Calculated properties

| compound | space group | case | theory | remark | mean electron mass [electron masses] | expt. |
|---|---|---|---|---|---|---|
| CO2 | P42/mnm | at 2 GPa | DFT (LDA) | - | 1.09 | - |
| PdNiNa₂Cs₂Se₄ | Pmm2, No. 25 | - | DFT-PBEsol | - | 0.57 | - |
| La2Te2S | R-3m | +3% biaxial strain in the (0001) plane | HSE06+D3 | - | 0.66 | - |
| CdPb₄S₂Se₃ | R3m, No. 160 | - | DFT-r2SCAN | doubtful | 0.24 | - |
| TeO2 | Ima2 | +1.5% shear strain between [001] and [100] | DFT-r2SCAN | - | 0.54 | - |
| BaAl2ZrO6 | P21/c | +2.4% biaxial strain in the (001) plane, other dimensions held | DFT-r2SCAN | - | 0.49 | - |
| Li₃SO₄F | P4̄3m, No. 215 | - | MGGAC | - | 0.72 | - |
| PbInTlCaI₆ | R3, No. 146 | - | DFT-r2SCAN | doubtful | 0.87 | - |
| ScGe₂SbTe₅ | P3m1, No. 156 | - | optPBE-vdW | - | 0.24 | - |
| AuPF6 | Fm-3m | - | DFT (LDA) | - | 0.55 | - |
| C4H8N10S8 | P-1 | - | vdW-DF2 | doubtful | 2.43 | - |
| GdOH | R-3m | - | r2SCAN+SOC | - | 0.71 | - |
| C₇H₅BrS₂ | P2₁, No. 4 | - | r2SCAN+D3(BJ) | doubtful | 3.40 | - |
| Al₃Ga₄Sb₂As₅ | R3m, No. 160 | - | DFT-r2SCAN | doubtful: the gap is so narrow that the bands may be inverted | 0.08 | - |
| HfSn₂SSe₅ | P3m1, No. 156 | - | HISS | - | 0.39 | - |
| PtZrS₄ | P2/m, No. 10 | biaxially strained by +1% in the (100) plane | DFT (LDA) | - | 0.43 | - |
| indium(III) telluride | I4₁md, No. 109 | - | vdW-DF2 | - | 0.15 | In2Te3 (α, F-43m): electron mass = 0.7 m_e (density-of-states) |
| CaIrO3-type aluminum oxide | Cmcm, No. 63 | - | DFT-r2SCAN | - | 0.38 | - |
| CIN | R3m, No. 160 | - | MN15-L | - | 0.74 | - |
| ordered Mg₀.₂₅Hg₀.₇₅Se₀.₇₅Te₀.₂₅ | Amm2, No. 38 | - | HSEsol | - | 0.04 | - |
| BaSBr | C2/m, No. 12 | - | DFT (LDA) | - | 0.71 | - |
| Pb2CaB6O12 | R-3 | -1.5% biaxial strain in the (0001) plane | r2SCAN+rVV10 | - | 2.08 | - |
| C22H32Se4 | P-1 | on the lattice of C22H32S4 | rVV10 | doubtful | 3.55 | - |
| zinc-blende CdSe | F-43m | +1.6% biaxial strain in the (110) plane | mBEEF | - | 0.11 | CdSe (F-43m): electron mass = 0.119 m_e (film, doped, 10.5 nm, 4.2 K, cyclotron resonance) |
| FePSe | P2₁/c, No. 14 | uniaxial ε_[001] = +1.5%, ε⊥ = 0 | GAM | doubtful: the gap is so narrow that the bands may be inverted | 2.19 | - |
| BiLiBaTe₃ | P2₁/m, No. 11 | - | DFT-r2SCAN | - | 0.24 | - |
| ordered Ba₀.₅Sr₀.₅HfO₃ | Fm3̄m, No. 225 | - | DFT (LDA) | - | 0.45 | - |
| BeSe | P-3m1 | on the lattice of BeS | DFT (LDA) | - | 0.49 | - |
| ordered Mo₀.₅W₀.₅N₂ | P6̄m2, No. 187 | - | DFT-r2SCAN | - | 0.67 | - |
| Rh₃CoP₄S₄ | R3, No. 146 | - | DFT-r2SCAN | - | 0.65 | - |
| C₂H₆Se₆ | P2₁/c, No. 14 | uniaxial ε_[010] = -1.5%, ε⊥ = 0 | r2SCAN+D3(BJ) | - | 1.39 | - |
| Ga2F3 | C2/m | at 8 GPa | DFT (LDA) | - | 0.56 | - |